DFT-r2SCAN predicts that barium ethanedioate in No. 2 has an electron effective mass m_n* (density of states) of 5.6 m_e, an effective density of states for electrons at T = 300 K of 3.3e+20 per cm³, a gap to the next-higher conduction band of 0.22 eV, a m_h* of 2.6 m_e, a density-of-states mass m_d* for holes of 4.4 m_e and an effective density of states for holes at T = 300 K of 2.3e+20 per cm³.
DFT-r2SCAN predicts that AgRuO4F in No. 12 has a net magnetization of 0.0 Bohr magnetons per atom.
r2SCAN+U predicts that the strontium cobalt molybdenum oxide Sr2CoMoO6 in No. 14 has a critical temperature for antiferromagnetic order of 28 K, a magnetic transition temperature (MFA) of 44 K, a Curie-Weiss temperature θ_CW of -48 K, an energy span of the magnon dispersion of 8.0 meV and a maximum magnon velocity v_max of 5.5 km/s. In experiments on Sr2CoMoO6 (I4/m), the Néel temperature is 36 K (for Co, of the Co moments, by neutron powder diffraction, on a polycrystal).
DFT-r2SCAN gives Ba2In4GaSn3 intermetallic in No. 115 (remark: elastically unstable) a ρ_calc of 6.30 g/cm3.